crystal & space group & method & volume [Å³/atom] & observed \\
\hline
hexagonal Sn$_{2}$Se & P6$_{3}$/mmc, hexagonal & optB88-vdW & 27.3 & - \\
CdSiTeO6 & P312 & DFT (PBEsol) & 11.4 & - \\
tetragonal TaMoW$_{3}$ & I4mm, tetragonal & r2SCAN meta-GGA & 16.2 & - \\
alpha-titanium & P6$_{3}$/mmc, hexagonal & GFN1-xTB (tight binding) & 18.3 & volume 17.66 Å³/atom (diffraction) \\